Calculated properties

At the LDA level, Al2TaNbO8 in Immm shows a V/N of 10 Å^3/atom. According to BEEF-vdW, Pt4Pd6LiAu in I4/mmm has a V/N of 16 Å^3/atom. According to rVV10, MgBeC4 in Cmmm (remark: doubtful: the cell and its end members may not have kept one structure) has a mixing enthalpy with respect to P42/mnm MgC2 and P42/mnm BeC2 of -1.815 meV per atom. According to SevenNet-l3i5 (machine-learned potential), B4N2PAs in R3m (remark: doubtful: it relaxed to a cell whose proportions differ from the given one's by over 8%) has an E_form of -0.1 eV atom⁻¹. According to r²SCAN, Ba2Al3InSe4Te4 in Pm has a V/N of 34 Å^3/atom. According to SevenNet-l3i5 (machine-learned potential), HfInS2 in R-3m has an elastic constant C11 of 77.55 GPa, an elastic constant C12 of 24.86 GPa, an elastic constant C13 of 18.88 GPa, an elastic constant C33 of 86.29 GPa and an elastic constant C44 of -3.47 GPa. According to r²SCAN, Y4Fe4B3C in I4mm has a density of electronic states g(E) within roughly 0.4 eV on either side of the Fermi level of 0.592 states/eV per atom, a spin polarisation near the Fermi level of -34.62 %, a largest normal-mode wavenumber at the simulation cell's Brillouin-zone center of 545.3 1/cm, a maximum atom-resolved spin moment of 1.682 μB and a mixing enthalpy with respect to P4/nmm YFeB and P4/nmm YFeC of -2.670 meV per atom. At the Stillinger-Weber (force field) level, Cd3ZnS2Te2 in R3m shows a lowest zone-center optical phonon frequency (negative if imaginary) of 44.51 1/cm. According to SevenNet-0 (machine-learned potential), Sc3C2 in R-3m (at the lattice parameters of Sc3N2) has a lowest zone-center optical phonon frequency (negative if imaginary) of 138.6 1/cm. According to r²SCAN, TlScCdF6 in P312 (remark: without LO-TO splitting) has a highest-frequency Γ mode without LO–TO splitting of 480 1/cm. At the SevenNet-0 (machine-learned potential) level, CaPt6B2 in P6/mmm shows an E_form of -0.5 eV atom⁻¹. According to LAK, HgZnSe2 in R3m has a V/N of 27 Å^3/atom. According to PBEsol, Mo2RuAg in P4mm (remark: without LO-TO splitting) has a highest-frequency Γ mode without LO–TO splitting of 204 1/cm. At the LDA level, TaRh2Al in P4/mmm shows a B_0 of 248 GPa. At the PET-OMat-S+D3(BJ) (machine-learned potential) level, Sc2CS in I-42d shows an E_form of -1.1 eV atom⁻¹. According to PBEsol, delta′-Ti2N in I41/amd (-1% biaxial strain in the (001) plane) has a V/N of 12 Å^3/atom. Experiment gives unstrained Ti2N (I41/amd) a volume of 12.58 Å³/atom (diffraction). According to TASK, BaCaSe2 in R-3m (at the lattice parameters of BaCaTe2) has a calculated electronic band gap of 3.7 eV. At the r2SCAN+SOC level, CrCoPd2 in P4/mmm shows a magnetization M of 1.4 μB per atom. At the HSE06+D3(BJ) level, Cu2TeI3Br3 in P1 (remark: doubtful: this method may have relaxed the cell to another structure than the given one) shows an average electron effective mass of 1.72 m₀. According to PET-MAD-S 1.6 (machine-learned potential), VMoP2 in Imm2 has a V/N of 14 Å^3/atom. At the MACE-MPA-0 (machine-learned potential) level, AgGaI4 in I-4 shows an E_form of -0.6 eV atom⁻¹. At the r²SCAN level, Sc4YAl3N8 in R3m shows a V/N of 11 Å^3/atom. According to rSCAN, LiHfRhPb in F-43m has a calculated electronic band gap of 1.3 eV. At the r2SCAN+rVV10 level, ZrCu4Ga in F-43m shows a density of electronic states g(E) within roughly 0.4 eV on either side of the Fermi level of 0.552 states/eV per atom. According to r²SCAN, Au2CrO2 in P-3m1 (+1% equibiaxial strain in (0001), other strain components zero) has a spin polarisation near the Fermi level of 85.27 %, a maximum atom-resolved spin moment of 2.434 μB, an E(ε) − E(0) of 2.955 meV per atom and an average in-plane normal stress (+ tensile, − compressive) of 3.529 GPa. According to r2SCAN+D3(BJ), Sb4Se4TeS in P2/m (-1.5% biaxial strain in the (001) plane) (remark: without LO-TO splitting) has a highest-frequency Γ mode without LO–TO splitting of 216 1/cm. At the HSE06 level, BaCaSnO4 in Cmcm shows a calculated electronic band gap of 4.4 eV. At the r²SCAN level, Ti6O in P-31m (-1% uniaxial strain along [11-20]) shows a lowest zone-center optical phonon frequency (negative if imaginary) of 153.0 1/cm. At the r²SCAN level, Rb2CaMgF6 in Fm-3m (remark: doubtful) shows a hole eff. mass (directional harmonic avg.) of 3.324 m₀. At the HSE06 level, CaCuSn in P4/nmm shows an E_form of -0.5 eV atom⁻¹. According to r2SCAN+D3(BJ)-ATM, Zn2Zr3O8 in C2/m has an average electron effective mass of 0.76 m₀. At the SOGGA11 level, In4GaSb5 in Imm2 shows a V/N of 34 Å^3/atom.